First-principles data

[HSE06] alpha-PbO2 (Pbcn), -2.4% uniaxial strain along [100], other dimensions held: computed electronic band gap = 0.3 eV [observed: unstrained PbO2 (β, P42/mnm): optical gap 1.7 eV]
[SevenNet-l3i5 (machine-learned potential)] W (Pm-3n), -2% uniaxial strain along [111]: E_strained − E_unstrained = 3.914 meV/atom, uniaxial stress σ (positive in tension) = -3.796 GPa
[PET-OMat-S (machine-learned potential)] NiWAs₂ (P6₃/mmc, No. 194): formation energy = -0.1 eV atom⁻¹
[rSCAN] MgHg₃S₄ (P4̄3m, No. 215): hole effective mass m_h* harmonically averaged over directions = 0.277 m_0
[r2SCAN] W₇Co₆ (R3̄m, No. 166): volume = 13 Å³/atom
[TM] TaPt₆Sn (P4/mmm, No. 123): electronic DOS in a window of about ±0.2 eV centered on the Fermi energy = 0.520 states/eV per atom
[rSCAN] CdGeTeO₆ (P3̄1m, No. 162): electronic DOS in a window of about ±0.4 eV centered on the Fermi energy = 0.560 states/eV per atom
[PET-OMAD-S (machine-learned potential)] Ca₂PN₃ (Cmce, No. 64): volume = 12 Å³/atom
[SOGGA] HfZr3Ti3Mg (P3m1): electronic DOS in a window of about ±0.4 eV centered on the Fermi energy = 1.162 states/eV per atom
[HSE06] Sr₄As₂ClBr (P1̄, No. 2), 3 GPa: computed direct gap E_g,dir = 1.034 eV, hole effective mass m_h* harmonically averaged over directions = 0.349 m_0
[SevenNet-l3i5 (machine-learned potential)] Ag₃SnTe₄ (Pmn2₁, No. 31): frequency of the lowest Γ-point optical mode (negative values denote imaginary frequencies) = 19.99 cm-1
[LAK] CrRh₃ (Pm3̄m, No. 221): net magnetization = 0.4 μB/atom
[r2SCAN] BaSrO₄ (C2/m, No. 12), 12 GPa: hole effective mass m_h* harmonically averaged over directions = 2.456 m_0
[B3LYP] NaBiS₂ (Fddd, No. 70): computed electronic band gap = 1.7 eV [observed: NaBiS2 (alloy, Fm-3m): band gap 1.4 eV (nanostructure, optical absorption)]
[LAK] Pt₄NiAg (P4/mmm, No. 123), nonmagnetic calculation (remark: doubtful: it includes the strain energy of another functional's geometry): ΔE relative to the ferromagnetic (FM) start = 400.5 meV per Ni atom
[PET-OMAD-S (machine-learned potential)] Ta₂NbW₂Mo₄ (C2/m, No. 12): frequency of the lowest Γ-point optical mode (negative values denote imaginary frequencies) = 112.1 cm-1